## K2Sn2AsSb in P3m1
HSE06 results
remark: doubtful: the step to a band edge, which was taken from another method's bands, may not hold here
calculated electronic band gap: 0.36 eV

## SnSiO4 in Cmmm
PBE results
min. optical phonon freq. at Γ (imag. as negative): 142.3 1/cm

## CsCl-type ZnRh
PBEsol results
remark: without LO-TO splitting
top zone-centre optical mode: 232 1/cm

## NaAsTe2 in P4/mbm, 4.5 GPa
optB88-vdW results
density of states N(E) averaged over approximately EF ± 0.2 eV: 0.533 states/eV per atom

## CsPbCl2Br in P4/mmm
PET-OMAD-S+D3(BJ) (machine-learned potential) results
min. optical phonon freq. at Γ (imag. as negative): -36.22 1/cm

## Pb2ZrHfO6 in P4/mmm
B3LYP results
calculated minimum vertical band gap: 3.996 eV

## Sn2Si5 in R3m
GFN1-xTB (tight binding) results
mean atomic volume: 24.4 Å³ per atom

## SnO2 in Pbca
PBEsol results
B0: 166 GPa
experimental value: SnO2 (rutile, P42/mnm): bulk modulus 218 GPa (K' assumed 7)

## Fe4GeSi3 in R3
PBE results
formation enthalpy: -0.38 eV/atom

## Ti6SeS5 in P-6m2, biaxially strained by +1.5% in the (0001) plane
PBEsol results
lattice parameter a: 3.279 angstrom
c: 19.23 angstrom
density: 4.881 g/cm³
average nearest-neighbour interatomic distance: 2.468 angstrom
distance from titanium to the closest atom in its first coordination shell: 2.450 angstrom
distance from Ti to its farthest first-shell neighbor: 2.570 angstrom

## chalcopyrite BeSiN2
PBE results
electron effective mass m*: 0.36 m0

## PbHgS2 in P-4m2
r2SCAN results
calculated electronic band gap: 0.73 eV

## MgCdZnTe3 in P3m1, +1% biaxial strain in the (0001) plane, other dimensions held
HSE06@PBE results
calculated minimum vertical band gap: 1.626 eV

## Ga3AsSb2 in I-4m2
PBE results
mean atomic volume: 28.4 Å³ per atom

## HfPtS4, nanosheet, in-plane εxx = εyy = +1.5%
HSE03 results
calculated electronic band gap: 1.53 eV

## Fe3RhN in Pm-3m, biaxially strained by +1.6% in the (111) plane
WC results
net magnetic moment μ: 1.46 Bohr magnetons per atom
experimental value: unstrained Fe3RhN (Pm-3m): saturation moment per atom 1.66 μB (powder, saturation magnetisation)

## La3Ag in P63/mmc, at 3 GPa
PBEsol results
density of states N(E) averaged over approximately EF ± 0.2 eV: 1.191 states/eV per atom

## Al3B3N5Sb in Amm2
rev-vdW-DF2 results
density: 3.354 g/cm³
average nearest-neighbour interatomic distance: 1.640 angstrom
lattice parameter a: 6.410 angstrom
length of lattice vector b: 2.755 angstrom
c: 17.11 angstrom
average Sb-site bond length (first coordination sphere): 2.098 angstrom

## CdCl2, nanosheet, in-plane εxx = εyy = +2%
PBEsol results
elastic strain energy: 4.167 meV atom⁻¹
mean in-plane 2D stress (positive = tensile): 0.768 N/m

## V2O5 in I4/mmm, 2.5 GPa
PET-OMat-S (machine-learned potential) results
mean atomic volume: 15.7 Å³ per atom
experimental value: V2O5 (Pmmn) at ambient pressure: volume 12.65 Å³/atom (diffraction)

## RuNiAl2 in Cmmm, uniaxial strain ∥ [100]: +1%
PET-MAD-S 1.6 (machine-learned potential) results
elastic strain energy: 1.028 meV atom⁻¹
applied uniaxial stress (σ > 0 for tension): 2.600 GPa

## ZrPt2Se6 in P-3m1
PBE+D3(BJ) results
mean atomic volume: 21.4 Å³ per atom

## BiSbSeTe2, nanosheet, uniaxial strain of +1.5% parallel to the shortest primitive vector
HSE06@PBE results
calculated electronic band gap: 1.11 eV

## KCoGe3O8 in C2
PBE+U results
mean atomic volume: 16.8 Å³ per atom